Compound, Symmetry, System, Theory, Calculated Eg [eV], observed
tetragonal In4GeO3, I4/mmm, -, hybrid DFT (HSE06), 0.00, -
Sr2SnO4, P42/ncm, -, hybrid DFT (HSE06), 4.61, "Sr2SnO4 (Cmce): optical gap 4.6 eV (roughly, at an unstated temperature, by optical absorption)"
triclinic C15H10Se2, P-1, -, rVV10, 0.81, -
CrO, P42/mmc, -1.6% biaxial strain in the (001) plane, hybrid DFT (HSE06), 3.07, -